crystal, symmetry, system, method, remark, result, measured
rhombohedral Ca4Bi2Se2S5, R-3m, -, HSE, -, calculated band gap 2.0 eV, -
monoclinic RbMo2Br7, C2, -, r2SCAN+rVV10, -, density 4.84 g/cm³; energy above competing phases 22 meV/atom; cohesive energy 3.34 eV/atom, -
cubic LaAg2Sn, Fm-3m, -, GGA-PBE, -, bulk modulus 66 GPa, -
cubic nickel diarsenide, -, -, GGA-PBE, -, volume 16 Å³/atom, volume = 16.01 Å³/atom (diffraction)
tetragonal Pb3La2Nd4O6, I4/mmm, -, r²SCAN, -, density 7.44 g/cm³; energy above competing phases -27 meV/atom; states at Fermi level 0.30 per eV per atom, -
orthorhombic SrMo2O7, Cmme, -, r²SCAN, -, shear modulus 15 GPa; Young's modulus 37 GPa, -
orthorhombic Cs3InSn4, Pmn21, -, r²SCAN, -, volume 49 Å³/atom, -
Li6LuP3, P-3m1, -, r²SCAN, -, bulk modulus 26 GPa, -
Zr5Ga3, P63/mcm, -, GGA-PBE, -, net magnetic moment 0.0 μB/atom, -
Ag2RuNbO6, C2, -, r²SCAN, -, density 6.21 g/cm³; cohesive energy 4.97 eV/atom, -
trigonal indium thiobromide, P3m1, -, r2SCAN+rVV10, -, volume 26 Å³/atom, -
orthorhombic AgBaYTe3, Cmcm, -, r²SCAN, -, net magnetic moment 0.0 μB/atom, -
monoclinic lithium metavanadate, C2/m, -, r2SCAN+U, -, volume 15 Å³/atom, -
cubic Sm3AgC, Pm-3m, -, r²SCAN, -, density 7.51 g/cm³; energy above competing phases 135 meV/atom; states at Fermi level 1.12 per eV per atom, -
tetragonal triiron tetrasulfide, I-42m, element: Fe, PBEsol+U+V, -, mean U by linear response 6.02 eV; mean V to the ligands by linear response 0.63 eV; d share of the valence-band top by PBEsol+U+V 13 %, -
monoclinic Gd2MnFeC4, Pm, "double counting: fixed, kelvin: 600", "PBEsol+DMFT at 600 K with a fixed double counting, paramagnetic", -, paramagnet's gap by DMFT 0.0 eV; lasting local moment by DMFT 1.8 μB; instantaneous local moment by DMFT 2.56 μB, -
cubic manganese fluorotitanate, Fm-3m, -, r2SCAN+U, -, calculated band gap 2.8 eV, -
trigonal germanium(IV) oxide, P-31m, -, rev-vdW-DF2, -, exfoliation energy 13.6 meV/Å², -
orthorhombic YNiGe, Pnma, -, GGA-PBE, -, formation energy -0.8 eV/atom, -
ZrV4As2, P42/mnm, -, GGA-PBEsol, -, volume 15 Å³/atom, -
orthorhombic TlAgSr2O4, Cmmm, -, r²SCAN, -, net magnetic moment 0.0 μB/atom, -
triclinic PdSe2I6, P-1, -, r2SCAN+rVV10, -, lattice energy 208.2 kJ/mol, -
orthorhombic Na2AgF4, Cmce, -, r²SCAN, -, largest atomic moment 0.36 μB; magnetisation 0.00 T; size of the spin polarisation at Fermi level 0.0 %; lead of parallel spins over the best other order -25 meV per magnetic atom, -
La2CuBr, R-3m, no spin, r²SCAN, -, formation energy -0.8 eV/atom, -
hexagonal PrBeSi, P63/mmc, -, GGA-PBE, -, bulk modulus 87 GPa, -
monoclinic MgBe2Nb2S6, Pm, -, r²SCAN, -, energy above competing phases 26 meV/atom; cohesive energy 4.97 eV/atom, -
cubic CsSr3GeCl3, Pm-3m, -, HSEsol, -, calculated least direct gap 0.53 eV; density 3.72 g/cm³; energy above competing phases 71 meV/atom, -
rhombohedral Eu4N3Cl, R-3m, -, r²SCAN, the magnetic order is undecided, net magnetic moment 3.2 μB/atom, -
Li6O(PO4)Cl, F-43m, -, HSE, -, calculated band gap 7.3 eV, -
tetragonal Ti3Mn8Al5, I4/mmm, -, r²SCAN, -, volume 14 Å³/atom, -
double perovskite barium zinc tungstate, -, -, GGA-PBEsol, -, formation energy -2.5 eV/atom, -
L12 TiPt3, Pm-3m, -, GGA-PBE, -, formation energy -0.9 eV/atom, -